Within MACE-MPA-0 (machine-learned potential), Ru substituting for Fe in FePt2Sn4 (P-1) (1 in 4) is found to have a substitution energy E_sub of -0.18 eV. monoclinic Al4In8P6Sb5As (Cm) was studied in PBEsol, where its energy of mixing ΔE_mix (reference states: In4Al2P3As3 and In4Al2P3Sb3, both in space group P3m1) equals 4.098 meV atom⁻¹. Within HSE06+D3, a sheet of monoclinic Sn4HfSSe9 (Cm) (2 ML) (remark: doubtful) is found to have an electron affinity χ of 5.36 eV. Within r2SCAN, a neutral Ti vacancy (16-fold site) in Ti4V9 (R-3m) (52-atom cell) is found to have an average nearest-neighbor outward relaxation at the defect site of 0.097 Å and a largest displacement magnitude among host-lattice atoms of 0.270 Å. Within HSE06, MgCd2Hg2Te5 (R3m) is found to have an atomic volume of 35.0 Å³/atom. Within HISS, hexagonal Ti3CrZr2 (P63/mmc) is found to have an atomic volume of 18.2 Å³/atom. Within PBEsol+SOC, orthorhombic U2KSe6 (Immm) is found to have a DOS near E_F (about ±0.4 eV) of 1.212 states/eV per atom, a largest local magnetic moment (spin contribution) of 1.391 μ_B and a largest absolute orbital contribution to an atom's magnetic moment of 1.850 μ_B. Sr substituting for La in LaY3O6 (R3) (1 in 4) was studied in r2SCAN, where its net spin magnetic moment per cell equals 1 μ_B and its largest local magnetic moment (spin contribution) equals 0.084 μ_B. An Ag-on-Cu substitution (Ag_Cu) (site 1 of 2) in orthorhombic tricopper silicide (Cu3Si) (Pmmn) (substituted fraction x = 1/24) was studied in optB86b-vdW (remark: doubtful: it includes the strain energy of another functional's geometry), where its substitution energy E_sub equals 0.67 eV. tetragonal silver zinc phosphate (AgZnPO4) (I-4) was studied in HSE06, where its atomic volume equals 14.5 Å³/atom. In experiments on AgZnPO4 (P21/c), the volume is 14.08 Å³/atom (296 K, diffraction). Within r2SCAN+rVV10, a Mo-on-Ta substitution (Mo_Ta) in cubic TaAlMg4O8 (F-43m) (substituted fraction x = 1/4) is found to have a net spin magnetic moment per cell of 1 μ_B and a largest local magnetic moment (spin contribution) of 0.566 μ_B. Within HISS+SOC, a sheet of HfP2O6F2 (P-3m1) (3 layers) is found to have a calculated direct gap E_g,dir of 7.851 eV. The (111) surface plane of AuCu3-type Ir3U (11.6 Å slab) was studied in r2SCAN, where its vacuum work function equals 4.20 eV. A Ga-on-Cd substitution (Ga_Cd) (site 2 of 2) in rhombohedral HgCd2Se3 (R3) (substituted fraction x = 1/8) was studied in PBEsol (remark: doubtful), where its substitution energy E_sub equals 0.52 eV. Within HSE06, a neutral Mg-on-Hg antisite (Mg_Hg) (site 2 of 2) in tetragonal HgCdMgTe3 (P-4m2) (supercell size: 24 atoms) is found to have a calculated max. energy gap near E_F of 1.666 eV and a calculated highest occupied to lowest unoccupied eigenvalue gap of 1.666 eV. Within vdW-DF-cx, the (110) surface of Hf4MoPd3 (P4/mmm) (11.5 Å film) (remark: doubtful: it includes the strain energy of another functional's geometry) is found to have a specific surface energy of 2.18 J/m^2. The (10-10) surface plane of hexagonal GaPd2La (P63/mmc) (7.6 Å slab) was studied in r2SCAN, where its mean nearest-neighbor separation equals 2.663 Å, its slab thickness between the outermost nuclei equals 6.138 Å and its shortest interatomic distance equals 2.554 Å. Within HSE06, a (001) film of Bi2SnBa (thickness: approx. 9 Å, indexing: ordered cell, substitution: Sb for outermost Bi) is found to have a calculated band gap of 0.00 eV. Within PBEsol, a neutral Ta vacancy (V_Ta) in a sheet of Ta2NiS6 (supercell size: 27 atoms) is found to have a DOS near E_F (about ±0.4 eV) of 0.197 states/eV per atom. Within MVS, massicot (lead monoxide) is found to have a calculated band gap of 2.67 eV. In experiments on it, the band gap is 2.5 eV (orthorhombic beta). A neutral Ca vacancy in SrCaZn2As3 (P-1) (28-atom cell, from the pure elements) was studied in HSE06 (remark: doubtful: it includes the strain energy of another functional's geometry), where its ΔE_f equals 4.14 eV. orthorhombic Al4Au7PtHf4 (Imm2) (short dopant–dopant distance) was studied in r2SCAN, where its DOS near E_F (about ±0.4 eV) equals 0.269 states/eV per atom. Within HSE03, a neutral N interstitial (N_i) in tetragonal Cr2WTa (P4/mmm) (supercell size: 32 atoms) is found to have a DOS near E_F (about ±0.4 eV) of 0.512 states/eV per atom. The (10-10) surface plane of rhombohedral Ti5Si (R32) (4.3 Å slab) was studied in BEEF-vdW, where its vacuum work function equals 3.96 eV.